Calculated properties

When AlO4Ta (P-4m2) is calculated with DFT-PBE (remark: doubtful), the reciprocal of the direction-averaged inverse hole effective mass is 1.010 m₀. When Co (Fm-3m) is calculated with DFT-r2SCAN, the N(E) within ~0.2 eV of EF is 0.650 states/eV per atom, the average band velocity magnitude at EF is 5.526 10⁵ m/s, the DOS spin polarization near EF is -61.52 % and the largest local magnetic moment (spin contribution) is 1.990 Bohr magnetons. In the lab, Co (cubic close-packed (fcc), nanocrystalline, Fm-3m) shows an ordered moment of 1.8 μB (film, 21.6 nm, for Co, 300 K, SQUID magnetometry). We ran DFT (LDA) on Ba4HfO12Pb2Sn (Cmmm) (in the unit cell of Ba4HfSnTi2O12) and found that its theoretical VBM–CBM gap is 1.15 eV. We ran DFT-PBE on Ca3F8Pb (Cmmm) and found that its effective mass of electrons is 1.25 m₀.